Task: estimate the HSE06 result for argyrodite Ag₈GeS₆ (r²SCAN-relaxed geometry).
Answer: calculated band gap Eg 1.55 eV
When it is measured, the band gap is 1.39 eV (single crystal, photocurrent quantum yield spectra).

Q: What does BLYP give for sodium trititanate (P2₁/m)?
A: The volume per atom is 12.8 A^3/atom.
In the lab, it shows a volume of 12.16 Å³/atom (diffraction).

Q: What does HSE06 give for 3R-cuprous chromite?
A: The calculated band gap Eg is 3.29 eV.
Experiment gives it a band gap of 3.2 eV.

Q: What does r²SCAN give for L21 GaTiNi₂?
A: The volume per atom is 12.4 A^3/atom.
When it is measured, the volume is 12.71 Å³/atom (diffraction).

Q: What does r²SCAN give for α-sodium antimony disulfide?
A: The volume per atom is 24.4 A^3/atom.
When NaSbS2 (P-1) is measured, the volume is 23.95 Å³/atom (diffraction).

Task: estimate the HSE06+D3 result for rock-salt europium selenide.
Answer: B0 49 GPa
In experiments on it, the bulk modulus is 48 GPa (cubic).

Task: estimate the rev-vdW-DF2 result for Lu₇CsS₁₁ (Cmce).
Answer: a 15.147 angstrom, unit cell dimension b 13.303 angstrom and lattice constant c 18.697 angstrom
As measured, it has a = 15.228, b = 13.357, c = 18.777 Å (293 K, diffraction, on the paper's own axes).

Task: estimate the RPBE result for crednerite MnCuO₂.
Answer: B0 82 GPa
Measurements on it find a bulk modulus of 116 GPa (monoclinic distorted delafossite, powder, synchrotron XRD in diamond anvil cell).

Task: estimate the vdW-DF-cx result for trinickel boride (Pnma).
Answer: volume per atom 9.2 A^3/atom
Experiment gives Ni3B (Pnma) a volume of 9.48 Å³/atom (293 K, diffraction).

Task: estimate the HSE06 with spin-orbit coupling result for Ag₂GeS₃ (Cmc2₁) (r²SCAN-relaxed geometry).
Answer: calculated band gap Eg 1.62 eV
As measured, it has an optical gap of 2.04 eV (extrapolated as for an indirect gap, at an unstated temperature, by diffuse reflectance, on a polycrystalline sample).

Task: estimate the PBEsol result for B3 aluminum arsenide.
Answer: static εr 11.5
Measurements on it find a static permittivity of 10.1 (zincblende, 298 K).

Q: What does BEEF-vdW give for iron digermanide (I4/mcm)?
A: The spin contribution to the Fe magnetic moment is 1.71 μB.
When it is measured, the ordered moment is 1.2 μB (tetragonal Al2Cu type, for Fe).

Q: What does r2SCAN+rVV10, corrected for spin-orbit coupling give for half-Heusler CoHfSb?
A: The ΔEf is -0.71 eV atom⁻¹.

Q: What does HSE06+D3 give for 1T-ZrSe2 (P-3m1)?
A: The ΔEf is -1.54 eV atom⁻¹.

Task: estimate the PBE result for cesium metavanadate (Pbcm) (remark: it relaxed far from the starting structure).
Answer: ΔEf -2.39 eV atom⁻¹

Q: What does PET-OMATPES (a learned potential that was trained on r2SCAN), at its own relaxed structure and not DFT's give for Mn₂Ti (P6₃/mmc)?
A: The ΔEf is -0.21 eV atom⁻¹.
Experimentally, it has a formation enthalpy of -86.75 kJ/mol (298 K, drop calorimetry).

Q: What does LDA give for bytízite (Cu₃SbSe₃)?
A: The calculated Eg^dir is 0.54 eV.

Q: What does revTPSS give for WAl₆Ca₄O₁₆ (I4̄3m)?
A: The elastic modulus C33 is 108 GPa, the elastic modulus C44 is 53.5 GPa and the elastic modulus C66 is 53.5 GPa.

Task: estimate the PBE+D3 result for rock-salt SrTe (Fm-3m).
Answer: ΔEf -1.77 eV atom⁻¹

Q: What does PBE+D3 give for tetragonal bismuth oxyiodide (P4/nmm)?
A: The volume per atom is 24.4 A^3/atom.
As measured, it has a volume of 24.34 Å³/atom (295 K, diffraction).

Q: What does optB86b-vdW give for Ga₃Nb₅ (I4/mcm)?
A: The a is 10.296 angstrom and the lattice constant c is 5.047 angstrom.
As measured, it has a = 10.306, c = 5.07 Å (W5Si3 type).

Task: estimate the PBE result for cerium dialuminide (Fd3̄m).
Answer: B0 72 GPa
As measured, it has a bulk modulus of 63 GPa (C15 Laves, powder, 298 K, methanol-ethanol medium, high-pressure XRD).

Task: estimate the vdW-DF3-opt2 result for L12 Pd₃Fe.
Answer: spin contribution to the Fe magnetic moment 3.29 μB and spin contribution to the Pd magnetic moment 0.35 μB
In the lab, it shows an ordered moment of 2.73 μB (Cu3Au type, for Fe, 300 K, neutron diffraction and magnetization) and an ordered moment of 0.51 μB (Cu3Au type, for Pd, 300 K, neutron diffraction and magnetization).

Q: What does r2SCAN+D3 give for chalcopyrite zinc silicon arsenide (I4̄2d)?
A: The a is 5.575 angstrom and the lattice constant c is 10.871 angstrom.
When it is measured, a = 5.61, c = 10.88 Å (chalcopyrite, 298 K).